Relaxed structures from a DFT study of Mn on Sb's site in Sb2Te3 (R-3m)

They can include metastable forms and reference structures, such as a clean host or a free molecule. Learned potentials proposed many of the starting structures, and made any amorphous part.

A periodic cell (MnSb19Te30, charge -2, net moment 4 μB), relaxed in DD-RSH-CAM:
50
Lattice="10.7161 -3.7122 0 -4.2864 2.4748 -10.3073 0 14.8487 0" pbc="T T T"
Te 0.045 2.438 -10.294
Te 4.233 2.455 -10.277
Te -2.145 6.195 -10.288
Te 2.158 6.177 -10.298
Te 6.431 6.188 -10.294
Te 0.006 9.906 -10.296
Mn 2.116 1.208 -8.46
Sb 6.379 1.219 -8.311
Sb 0.026 4.902 -8.308
Sb 4.265 4.92 -8.307
Sb -2.127 8.662 -8.313
Sb 2.156 8.659 -8.332
Sb 6.449 8.678 -8.341
Sb 0.017 12.414 -8.342
Sb 4.277 12.409 -8.347
Sb -2.105 16.07 -8.35
Te 2.123 3.591 -6.766
Te 0.018 14.884 -6.754
Te 4.196 0.051 -6.743
Te 4.27 7.432 -6.656
Te 2.12 11.169 -6.652
Te 6.396 11.162 -6.677
Te -2.163 3.713 -6.639
Te 6.417 3.715 -6.635
Te -0.008 7.426 -6.642
Te -2.15 11.174 -6.641
Te 6.442 -1.232 -3.713
Te 6.455 6.156 -3.656
Te 0.029 9.874 -3.664
Te 4.298 9.874 -3.681
Te 8.595 9.909 -3.683
Te 2.153 13.632 -3.678
Te 0.024 2.494 -3.647
Te 4.319 2.489 -3.632
Te 8.604 2.465 -3.644
Te 2.164 6.176 -3.6
Sb 8.564 -2.463 -1.985
Sb 6.433 1.243 -1.979
Sb 6.437 8.654 -1.999
Sb -0.005 12.388 -2.001
Sb 4.291 12.382 -2.016
Sb 2.139 1.267 -1.948
Sb -0.015 4.952 -1.903
Sb 4.274 4.962 -1.914
Sb 8.578 4.956 -1.939
Sb 2.129 8.652 -1.95
Te -0.009 0.014 -0.03
Te 8.571 7.43 -0.009
Te 2.138 11.155 -0.011
Te 6.429 11.202 -0.012
